{"formula": "CeBi₂O₄S", "sg": "P4/mmm, #123", "xc": "r²SCAN+U", "average volume per atom [A^3/atom]": 16.2}
{"formula": "Cu3VO4", "sg": "I-42m", "xc": "r²SCAN+rVV10", "average volume per atom [A^3/atom]": 11.3}
{"formula": "La2LuO4I", "sg": "P4/mmm", "xc": "r²SCAN+rVV10", "average volume per atom [A^3/atom]": 19.2}
{"formula": "ZnSi7AsP", "sg": "R3m", "xc": "r2SCAN", "average volume per atom [A^3/atom]": 20.4}
{"formula": "CuGaI4", "sg": "I-4", "xc": "r2SCAN", "average volume per atom [A^3/atom]": 37.9, "experiment": "volume 35.91 Å³/atom (diffraction)"}
{"formula": "HfPtPb", "sg": "Cmcm, #63", "xc": "r²SCAN+rVV10", "average volume per atom [A^3/atom]": 22.3}
{"formula": "Ba₂ZnO₃", "sg": "Immm, #71", "xc": "r2SCAN", "average volume per atom [A^3/atom]": 17.6, "experiment": "Ba2ZnO3 (C2/c): volume 17.36 Å³/atom (diffraction)"}
{"formula": "WOsB4", "sg": "P-6m2", "xc": "r2SCAN", "average volume per atom [A^3/atom]": 9.2}
{"formula": "Sr₂FeSnO₆", "sg": "P4/mmm, #123", "xc": "r²SCAN+U", "average volume per atom [A^3/atom]": 12.5}
{"formula": "KMgVO4", "sg": "Pnma", "xc": "r2SCAN", "average volume per atom [A^3/atom]": 13.2}
{"formula": "LaAgSi", "sg": "I41md", "xc": "r2SCAN", "average volume per atom [A^3/atom]": 23.8}
{"formula": "TlCu₂₇I₂₈", "sg": "P3, #143", "xc": "r²SCAN+rVV10", "average volume per atom [A^3/atom]": 27.4}
{"formula": "lanthanum cerate", "sg": "Fd3̄m, #227", "xc": "r2SCAN", "average volume per atom [A^3/atom]": 15.9}
{"formula": "BaPtP", "sg": "P6̄m2, #187", "xc": "r2SCAN", "average volume per atom [A^3/atom]": 24.2}
{"formula": "ScHf2S6", "sg": "R-3m", "xc": "r2SCAN", "average volume per atom [A^3/atom]": 23.2}
{"formula": "Sr₂PN₃", "sg": "Cmcm, #63", "xc": "r2SCAN", "average volume per atom [A^3/atom]": 15.1}
{"formula": "normal spinel dilithium tetrachlorozincate", "xc": "r2SCAN", "average volume per atom [A^3/atom]": 19.6, "experiment": "volume 19.77 Å³/atom (diffraction)"}
{"formula": "SnBr2F2", "sg": "P4/mmm", "xc": "rev-vdW-DF2", "average volume per atom [A^3/atom]": 30.2}
{"formula": "Tl₂Re₃Se₆", "sg": "C2/c, #15", "xc": "r²SCANh", "average volume per atom [A^3/atom]": 24.5, "experiment": "volume 23.44 Å³/atom (diffraction)"}
{"formula": "CsPt₂P₂", "sg": "I4/mmm, #139", "xc": "r²SCAN+rVV10", "average volume per atom [A^3/atom]": 23.9}
{"formula": "Ir₄Ga₃Si", "sg": "Im3̄m, #229", "xc": "r2SCAN", "average volume per atom [A^3/atom]": 13.7}
{"formula": "BaAu", "sg": "Fm3̄m, #225", "xc": "PBE", "average volume per atom [A^3/atom]": 37.6, "experiment": "BaAu (Pnma): volume 32.83 Å³/atom (diffraction)"}
{"formula": "scheelite-type NaTcO4", "sg": "I41/a", "xc": "r2SCAN", "average volume per atom [A^3/atom]": 13.7}
{"formula": "NaHf₄Ru₃Au₂", "sg": "P4/mmm, #123", "xc": "r2SCAN", "average volume per atom [A^3/atom]": 18.2}